First-principles data

PET-OMat-S (machine-learned potential) run on tetragonal LaCoP (space group I41md), ε_biax = +1.6% in the (001) plane (remark: without LO-TO splitting) finished: highest phonon wavenumber at q = 0 (without LO–TO splitting) = 320 cm⁻¹
PBEsol run on WAlO4 (space group C2/m), -1% biaxial strain in the (010) plane finished: strain energy E_s = 3.112 meV/atom, mean in-plane stress (negative in compression) = -5.103 GPa
PBEsol run on tetragonal ordered Cs0.5Rb0.5NaS (space group P4mm) finished: Debye characteristic temperature from elastic data = 208.2 K
PBEsol run on rhombohedral ordered In0.375Al0.625P0.75As0.25 (space group R3m) finished: polycrystalline transverse sound velocity = 3.200 km/s, Debye characteristic temperature from elastic data = 374.3 K
HSE06 run on β-W, ε_biax = -2.4% in the (110) plane finished: density of states within about 0.2 eV of the Fermi energy = 0.259 states/eV per atom, strain energy E_s = 32.60 meV/atom, mean in-plane stress (negative in compression) = -14.01 GPa
PET-MAD-S 1.6+D3(BJ) (machine-learned potential) run on hexagonal Fr3OI (space group P63/mmc) finished: arithmetic mean of the Voigt and Reuss shear moduli = 4.36 GPa, VRH Young's modulus = 11.47 GPa, c11 = 17.89 GPa, c12 = 7.83 GPa, c13 = 1.95 GPa, c33 = 35.76 GPa
r2SCAN run on tetragonal KLi2PS4 (space group I-42m), using the KLi2AsS4 cell parameters finished: static dielectric constant κ = 7.4
LDA run on tetragonal Sr2CaAg3 (space group P4/mmm) (remark: doubtful: it includes the strain energy of another functional's geometry) finished: formation energy from the elements = -0.24 eV/atom
BEEF-vdW run on hexagonal YNi3Zn2 (space group P6/mmm) finished: density of states within about 0.2 eV of the Fermi energy = 0.512 states/eV per atom
PBEsol run on tetragonal Ti2VSn (space group P4/mmm) finished: c13 = 100.7 GPa, c33 = 197.9 GPa, c44 = 73.65 GPa, direction-averaged ω_p = 3.689 eV, in-plane Drude plasma frequency = 3.671 eV, unscreened plasma frequency along c = 3.725 eV
r2SCAN+D4 run on MgZn2CdS3Se (space group Cm) (remark: doubtful: it includes the strain energy of another functional's geometry) finished: alloy formation enthalpy from the Cm parent compounds MgCd3S3Se and MgZn3S3Se = 11.56 meV/atom
MACE-MPA-0 (machine-learned potential) run on monoclinic BaNi2As2 (space group C2/m) finished: volume per atom = 20.4 Å³/atom
PBEsol+DMFT run on HfZrCoNi (space group Amm2), -1% biaxial strain in the (001) plane finished: largest local d moment surviving at long times in the paramagnet = 0.101 Bohr magnetons, largest instantaneous d-electron local moment = 1.426 Bohr magnetons, QP mass enhancement = 1.117
GFN1-xTB (tight binding) run on tetragonal ordered In0.8Ga0.2P0.8As0.2 (space group I-4m2) finished: c44 = 29.90 GPa, ν_VRH = 0.336, Vickers hardness H_V from an empirical formula = 3.716 GPa, v_L (polycrystal) = 4.606 km/s, polycrystalline transverse sound velocity = 2.291 km/s, Debye characteristic temperature from elastic data = 259.1 K
r2SCAN run on Ag2CdVTe4 (space group I-42m), -1% uniaxial strain along [001] (remark: without LO-TO splitting) finished: highest phonon wavenumber at q = 0 (without LO–TO splitting) = 262 cm⁻¹
HSE06 run on tetragonal LaVO4 finished: calculated E_g = 4.58 eV [measured: LaVO4 (P21/c): optical gap = 3.4 eV (roughly, from a Tauc plot that assumes an indirect gap, at room temperature, by diffuse reflectance, on a polycrystal)]